Calculated properties

SrAu2Al2 in No. 129 by r²SCAN -> volume per atom 21.2 Å³ per atom
molybdenum mononitride in No. 109 by r²SCAN -> volume per atom 10.1 Å³ per atom; vs observed: MoN (P63mc): volume 10.01 Å³/atom (diffraction)
Ba2FeAs2 in No. 72 by r²SCAN+rVV10 -> volume per atom 29.6 Å³ per atom
KBiPd2O4 in No. 123 by HSE -> volume per atom 14.6 Å³ per atom
Sc2PtIn in No. 225 by r²SCAN -> volume per atom 19.8 Å³ per atom
CsBa2Br5 in No. 14 by HSEsol -> volume per atom 36.7 Å³ per atom; vs observed: volume 37.36 Å³/atom (diffraction)
rubidium indium selenide in No. 15 by HSEsol -> volume per atom 32.9 Å³ per atom; vs observed: volume 32.77 Å³/atom (diffraction)
Co5S8 in No. 216 by r²SCAN -> volume per atom 15.8 Å³ per atom